Computed values

[DFT-HSE06] Ir-Cu compound IrCu8 [I4/mmm]: mean atomic volume = 12 Å3/atom
[DFT-PBEsol] NaAuBaSe2 [P2/c]: mean atomic volume = 29 Å3/atom
[DFT-PBEsol] Ca-Hf-Pt-Al compound CaHfPt2Al [I-4m2]: mean atomic volume = 20 Å3/atom
[DFT-r2SCAN] Hf5AlC2 (hafnium aluminum carbide) [P-6m2]: mean atomic volume = 17 Å3/atom
[DFT-HSE06] Sr-Rh-Ni compound SrRhNi [Imma]: mean atomic volume = 18 Å3/atom
[DFT-PBEsol] Na3ScP2O8 [C2/m]: mean atomic volume = 12 Å3/atom
[r²SCAN+SOC] YHf2N3 [I4/mmm]: mean atomic volume = 12 Å3/atom
[DFT (LDA)] GaAl4N2P3 [I-4m2]: mean atomic volume = 15 Å3/atom
[r²SCAN+D4] Cd2Zn3S2Se3 [Imm2], +1% equibiaxial strain in (001): mean atomic volume = 24 Å3/atom
[DFT-PBEsol] cubic perovskite BaMoO3: mean atomic volume = 13 Å3/atom
[DFT-r2SCAN] YAlWO6 [P312]: mean atomic volume = 12 Å3/atom
[CHGNet 0.3.0 (machine-learned potential)] Na2Rh [Fm-3m], at 4 GPa: mean atomic volume = 23 Å3/atom
[PBEsol+U] SrSnF6 (strontium tin fluoride) [R-3m]: mean atomic volume = 14 Å3/atom
[DFT-r2SCAN] Sr-Ga compound SrGa6 [P4/mmm]: mean atomic volume = 21 Å3/atom
[HISS] Mn4S3Se [Cm] (remark: not the ground state): mean atomic volume = 24 Å3/atom
[DFT-PBEsol] Sn4Ge7Pb [P3m1]: mean atomic volume = 28 Å3/atom
[mBEEF] NaO [P63/mmc], at 4.5 GPa: mean atomic volume = 11 Å3/atom; vs experimental value: NaO (P-62m) at ambient pressure: volume 12.40 Å³/atom (diffraction)
[r²SCAN+D3(BJ)] VMoS4 (vanadium molybdenum sulfide) [Amm2]: mean atomic volume = 17 Å3/atom
[DFT-r2SCAN] ZrTi2O (zirconium titanium oxide) [Cmmm]: mean atomic volume = 15 Å3/atom
[MACE-MPA-0 (machine-learned potential)] Au-Zn compound AuZn [Pnma]: mean atomic volume = 18 Å3/atom; vs experimental value: AuZn (Pm-3m): volume 15.58 Å³/atom (diffraction)
[rMS-RPBEl] Mg3BN3 [P4/mmm], -1.5% equibiaxial strain in (001): mean atomic volume = 11 Å3/atom; vs experimental value: unstrained Mg3BN3 (P63/mmc): volume 12.46 Å³/atom (diffraction)
[DFT-PBEsol] Ta-Fe-Rh compound TaFe2Rh [I4/mmm]: mean atomic volume = 13 Å3/atom
[DFT (LDA)] TaW2N3 (tantalum tungsten nitride) [R32]: mean atomic volume = 10 Å3/atom
[HSE12s] ZnIn4P4S [R3m]: mean atomic volume = 25 Å3/atom